{"compound": "Mn4C2PSe", "space_group": "P-6m2", "method": "DFT-PBEsol", "cell volume per atom [Å³ per atom]": 10.6}
{"compound": "Nb2MnFeIr2Al2", "space_group": "P-4m2", "system": "+1.5% biaxial strain in the (001) plane, other dimensions held", "method": "DFT-PBEsol", "nearest-neighbor distance averaged over all atoms [Å]": 2.647, "minimum distance from Fe to its nearest neighbors [Å]": 2.644, "maximum distance from Fe to its first-shell neighbors [Å]": 2.649}
{"compound": "MgGeN2", "space_group": "R-3m", "experiment": "MgGeN2 (Pna21): band gap = 4.28 eV (film, optical transmittance)", "method": "hybrid DFT (HSE06)", "computed bandgap energy [eV]": 3.86}
{"compound": "AuCl3", "space_group": "P21/c", "experiment": "volume = 26.81 Å³/atom (diffraction)", "method": "HSE06+D3", "cell volume per atom [Å³ per atom]": 28.5}
{"compound": "MoCo5", "space_group": "Cmmm", "method": "DFT (r2SCAN)", "remark": "doubtful: it includes the strain energy of another functional's geometry", "formation enthalpy [eV per atom]": 0.16}
{"compound": "Be2Zn3S5", "space_group": "R3m", "system": "on the lattice of Be2Zn3Se5", "method": "r2SCAN+D4", "directional harmonic mean hole mass ⟨1/mh*⟩⁻¹ [m₀]": 0.529}
{"compound": "HfZrSnSe6", "space_group": "P3m1", "method": "MACE-MPA-0 (machine-learned potential)", "remark": "doubtful: it relaxed to a cell whose proportions differ from the given one's by over 8%", "B0 [GPa]": 51}
{"compound": "Rh8Ga", "space_group": "I4/mmm", "method": "optPBE-vdW", "remark": "doubtful: it includes the strain energy of another functional's geometry", "formation enthalpy [eV per atom]": -0.08}